PBE+D3(BJ) predicts that NbSnS₄ (C2/m) has a lattice constant a of 12.82 Å, a lattice constant b of 3.512 Å, a lattice constant c of 6.441 Å, a density of 4.487 g/cm³, a mean distance to the nearest neighbour of 2.490 Å and a β of the conventional cell of 119.9 °.
GFN1-xTB (tight binding) predicts that Ga₆As₅Sb (R3) has a bulk modulus of 56 GPa.
As measured, PdSn4 (Ccce) has a volume of 23.55 Å³/atom (diffraction). PET-OMat-S (machine-learned potential) predicts that PdSn₄ (Ccce) has a volume of 24.9 Å³ per atom.
PBE gives the (100) surface of D023-ZrGa3 (I4/mmm) (6.0 Å film) a surface energy of 1.23 J/m².
LAK gives PdTa₂S₄Se₂ (Cm) (remark: doubtful: it includes the strain energy of another functional's geometry) a formation energy of -0.85 eV per atom.
LDA gives a slab model of the (112̄0) surface of CrB₂ (chromium diboride) (≈7 Å thick, Cr → V substitution at the outermost Cr sites) a net magnetic moment of 0.00 μB per atom.
In experiments on AgBr (Fm-3m), the electron affinity is 3.5 eV (p-type). r2SCAN predicts that the (112̄0) face of wurtzite silver(I) bromide (13.1 Å thin film) has an electron affinity of 4.49 eV.
PBE predicts that the (112̄0) face of GaP (gallium(III) phosphide) (R3̄m) (3.9 Å thin film) has a mean distance to the nearest neighbour of 2.264 Å, a distance between the film's outermost nuclei of 2.564 Å and a shortest distance between two atoms of 2.212 Å.
LDA gives the (110) face of NbCoPb (F4̄3m) (4.2 Å thin film) a calculated band gap of 0.00 eV.
PBEsol gives ScCu2InO4 (C2/m) a formation energy of -1.79 eV per atom.
PBEsol gives HfTiO₄ (hafnium titanate) (P2₁) a shortest distance between two atoms of 1.842 Å.
PET-OMat-S (machine-learned potential) predicts that Sb substituting for Te (next to 3 Nb) in NbWSe2Te2 (P3m1) (1 in 8) (remark: doubtful: it includes the strain energy of another functional's geometry) has a substitution energy of 1.13 eV.